First-principles data

| Formula | Symmetry | System | experiment | Theory | Remark | Result |
|---|---|---|---|---|---|---|
| MgBaS$_{2}$O$_{8}$ | R-3, #148 | +2.4% (10-10) biaxial strain, out-of-plane dimension fixed | - | r2SCAN | - | ε(0) 8.6 |
| Sr-Mg-Al-In compound Sr$_{2}$MgAlIn$_{2}$ | P1, #1 | - | - | HISS | - | electronic density of states near the Fermi level (within about 0.4 eV) 0.336 states/eV per atom |
| Ru$_{2}$CaS$_{2}$O$_{4}$ | C2, #5 | - | - | PBEsol | doubtful | volumetric mass density 4.692 g cm⁻³; average nearest-neighbor distance 2.058 Å; lattice constant a 5.473 Å; length of lattice vector b 9.398 Å; lattice parameter c 5.145 Å; β (conventional cell) 97.95 degrees |
| cobalt distannide | Fm-3m, #225 | (001) plane strained biaxially by -0.5% | unstrained CoSn2 (I4/mcm): volume = 18.42 Å³/atom (diffraction) | optB88-vdW | - | mean atomic volume 20.8 A^3/atom |
| xenon | P6$_{3}$/mmc, #194 | under an applied pressure of 3 GPa | Xe (solid, Fm-3m) at ambient pressure: band gap = 9.27 eV | HSE06+D3 | - | computed E$_{g}$^dir 7.612 eV |
| Zr-Ti-Zn compound ZrTiZn | P4/mmm, #123 | - | - | PBEsol | without LO-TO splitting | highest phonon wavenumber at q = 0 (without LO–TO splitting) 245 cm-1 |
| BiCdCaK$_{2}$Sb | I2$_{1}$2$_{1}$2$_{1}$, #24 | - | - | mTASK | - | electron band mass 0.23 m_0 |
| Ga$_{5}$InB$_{2}$P$_{8}$ | R3m, #160 | - | - | PBEsol | - | lowest q = 0 optical phonon frequency ν$_{opt}$ (minus sign if imaginary) 39.22 cm-1 |
| monoclinic BiBa$_{2}$SbO$_{6}$ | - | under uniaxial strain of +3% in the [100] direction | - | HSE06 | - | computed band gap E$_{g}$ 2.67 eV |
| Fe-Pt-Pd compound Fe$_{2}$PtPd | P4/mmm, #123 | (001) plane strained biaxially by +2.4% | - | HISS | doubtful: it relaxed to a cell whose proportions differ from the given one's by over 8% | electronic density of states near the Fermi level (within about 0.2 eV) 0.254 states/eV per atom; near-E$_{F}$ spin polarization -33.49 %; max. atomic spin moment m$_{s}$ 3.595 Bohr magnetons; energy relative to the unstrained structure 8.287 meV atom⁻¹; average in-plane stress (tensile positive) 2.985 GPa |
| In-Ga-Zn compound InGa$_{2}$Zn | P4/mmm, #123 | in the InGa$_{2}$Sn lattice | - | OFR2 | doubtful | mean carrier speed at the Fermi energy 10.46 10⁵ m/s |
| potassium lanthanum telluride KLaTe$_{2}$ | R-3m, #166 | - | - | r2SCAN | without LO-TO splitting | highest phonon wavenumber at q = 0 (without LO–TO splitting) 147 cm-1 |